Al$_3$P$_2$As(100) surface (I-4m2, #119), 9.9 Å thick film by GGA-PBE => mean nearest-neighbor separation 2.380 Å, extent of the slab's atomic coordinates along the surface normal 8.477 Å, shortest interatomic contact 2.343 Å
AuInSe$_2$ (R3m, #160), freestanding sheet, 2 monolayers by PBE+D3(BJ) => cleavage energy E$_{cl}$ 0.38 J/m²
Ge$_{10}$SiCP$_{12}$, freestanding sheet by HSE03 => EA 4.21 eV
PbCdSSe(11-20) surface (R3m, #160), 10.6 Å thick film by BLYP (remark: doubtful: it includes the strain energy of another functional's geometry) => surface formation energy 0.20 J/m²
TiSn$_4$S$_{10}$ (C2/m, #12), freestanding sheet, thickness 1 layer by LDA => calculated lowest direct band-gap energy E$_{dir}$ 0.868 eV
MoNi(100) surface (P4/nmm, #129), 11.0 Å thick film by GGA-PBE => surface formation energy 2.37 J/m²
In$_4$GaP$_5$(100) surface (Imm2, #44), 4.1 Å thick film by HSE06@PBE => EA 3.46 eV
MgAg$_6$Zn (P4/mmm, #123), $\mathrm{Al_{Mg}}$ defect, sublattice concentration 1/4 by PET-OMat-S (machine-learned potential) => substitution energy 0.40 eV
gallium(III) phosphate (GaPO$_4$) (I-4, #82), $\mathrm{As_{P}}$ defect, sublattice concentration 1/5 by HSE06@PBE => calculated maximum bandgap in the neighbourhood of the Fermi energy 6.041 eV, calculated energy gap between occupied and unoccupied states 6.041 eV [measured: undoped GaPO4 (P3121): band gap = 7.1 eV]
RbTiPBr2 (P-6m2), (11-20) surface, 4.2 Å film by GGA-PBE => valence band maximum below the vacuum level 3.26 eV
B$_3$N$_2$P (P3m1, #156), $\mathrm{S_{P}}$ defect, sublattice concentration 1/4 by LDA (remark: doubtful: it includes the strain energy of another functional's geometry) => substitution energy 0.64 eV
Li$_4$SeS (P4/mmm, #123) by GGA-PBE => density 2.297 g/cc, mean nearest-neighbor separation 2.515 Å, average distance from S to its 8 nearest neighbors 2.506 Å, average distance from Se to its 8 nearest neighbors 2.565 Å